First-principles data

## Mg3Si2 (space group P4/mbm), neutral Mg self-interstitial, supercell size: 40 atoms, chemical potential limit: Si-rich
r2SCAN results
remark: doubtful
E_form: 1.82 eV

## ScAuAg (space group I4mm)
r2SCAN results
volume per atom: 18.4 Å^3/atom

## LiAlO2(110) slab (space group I41/amd), 6.9 Å thin film
MACE-MPA-0 (machine-learned potential) results
γ_surf: 1.78 J/m²

## V3Cr5(110) slab (space group P4/mmm), 10.1 Å thin film
MS-B86bl results
density of states N(E) averaged over approximately EF ± 0.2 eV: 0.895 states/eV per atom

## Ca2Pt3AlGe4 (space group P-4m2), neutral Pt vacancy defect (4-fold site), 30-site supercell
HSE06 results
density of states N(E) averaged over approximately EF ± 0.4 eV: 0.323 states/eV per atom

## hexagonal perovskite Ba3CaRu2O9
r2SCAN results
remark: not the ground state; doubtful: a missing or small moment may come from starting with too little spin, or none
unit cell dimension c: 14.31 Å
experimental value: a = 5.9, c = 14.57 Å (diffraction)

## Hg2Zn3Se3Te2(010) slab (space group Cm), 6.3 Å thin film
PBEsol results
E_vac − E_VBM: 5.31 eV

## Nb4CoAs (space group P4/mcc)
r²SCAN+rVV10 results
volume per atom: 16.2 Å^3/atom

## AuCuAlInTe4 (space group C2)
vdW-DF3-opt2 results
remark: doubtful: it includes the strain energy of another functional's geometry
enthalpy of mixing ΔH_mix from the I-4 end members AuCuIn2Te4 and AuCuAl2Te4: 6.424 meV/atom

## Ca2Rh3AgO8 (space group R3m), neutral O vacancy defect (next to 1 Ca, 3 O and 3 Rh), 56-site supercell
r2SCAN results
mean outward relaxation of the nearest neighbours around the defect: -0.035 Å
largest host-atom relaxation distance: 0.069 Å

## IrNi (space group R-3m), Pt substituting for Ni, 1 in 16
LDA results
density of states N(E) averaged over approximately EF ± 0.4 eV: 1.553 states/eV per atom

## La5SnTe4 (space group I4/m), (110) surface, 14.4 Å film
mBEEF results
remark: doubtful: it includes the strain energy of another functional's geometry
γ_surf: 0.51 J/m²

## Sb4Te3 (space group R3m)
r2SCAN results
cell length a: 8.631 Å
unit cell dimension c: 43.41 Å

## Ba2Sr3Ga5Sn (space group P-6m2), neutral H interstitial, 33-site supercell
r2SCAN results
density of states N(E) averaged over approximately EF ± 0.4 eV: 0.291 states/eV per atom

## Zr2Al3 (space group Fdd2)
HSE12s results
density of states N(E) averaged over approximately EF ± 0.4 eV: 0.440 states/eV per atom

## HfTi2MoN4 (space group P2/m)
SOGGA results
density of states N(E) averaged over approximately EF ± 0.4 eV: 0.442 states/eV per atom

## BaYIn2(110) slab (space group P4/mmm), 13.8 Å thin film
HSE06 results
electron work function: 3.14 eV

## L21 TiNi2Ga(110) slab, 8.2 Å thin film
LDA results
remark: doubtful: it includes the strain energy of another functional's geometry
γ_surf: 2.10 J/m²

## K2Ag2GeSe4 (space group Fddd), (010) surface, 10.2 Å film
PBEsol results
conduction band minimum below the vacuum level: 3.72 eV

## TaVMo2O11 (space group R3m), sheet, 2 layers
HSE03 results
theoretical direct band gap: 1.815 eV

## MgCu2V2O8 (space group C2/m), Cl on the O site (next to 2 Cu and 1 V), 1 out of 16
r2SCAN results
remark: not the ground state
density of states N(E) averaged over approximately EF ± 0.4 eV: 0.124 states/eV per atom
spin polarisation in the vicinity of the Fermi level: -88.05 %
total spin magnetic moment of the cell: 3 μB
max. atomic spin moment ms: 0.629 μB

## BaPdGe2 (space group R-3m)
HISS results
density of states N(E) averaged over approximately EF ± 0.4 eV: 0.265 states/eV per atom

## InAl2BN4 (space group P-42m), neutral Li interstitial, 64-atom cell
r2SCAN results
largest host-atom relaxation distance: 0.916 Å

## Co2PtSi2(100) slab (space group P4/mbm), 6.6 Å thin film
HSE06 results
density of states N(E) averaged over approximately EF ± 0.2 eV: 0.289 states/eV per atom
spin polarisation in the vicinity of the Fermi level: -27.45 %
max. atomic spin moment ms: 1.732 μB

## ZrRhAs (space group Pnma)
PBEsol results
B0: 196 GPa

## cubic CaSiO3 perovskite (space group Pm-3m), Ru on the Si site, 1 out of 7
r²SCAN+rVV10 results
theoretical largest energy gap near the Fermi level: 1.973 eV

## Y6BiSe5(010) slab (space group C2/m), 12.3 Å thin film
LDA results
electron work function: 3.10 eV

## NbN(110) slab (space group I41md), 5.1 Å thin film
LAK results
remark: doubtful: it includes the strain energy of another functional's geometry
γ_surf: 2.58 J/m²

## Pb2CdSe2Te (space group P-3m1), neutral Pb vacancy defect, 24-site supercell
r2SCAN results
mean outward relaxation of the nearest neighbours around the defect: 0.045 Å
largest host-atom relaxation distance: 0.171 Å

## Bi2Sb4Se4Te5 (space group P1)
B1WC results
theoretical largest energy gap near the Fermi level: 0.541 eV
theoretical E_gap (HOMO-LUMO): 0.541 eV

## CsLiSnCl6(11-20) slab (space group P312), 13.0 Å thin film
PBEsol results
E_vac − E_VBM: 6.43 eV

## Hf2TiTaN (space group P4/mmm), neutral antisite Hf on the Ta sublattice, vs. pure elements, 30 atoms/cell
vdW-DF3-opt1 results
remark: doubtful: it includes the strain energy of another functional's geometry
E_form: -0.10 eV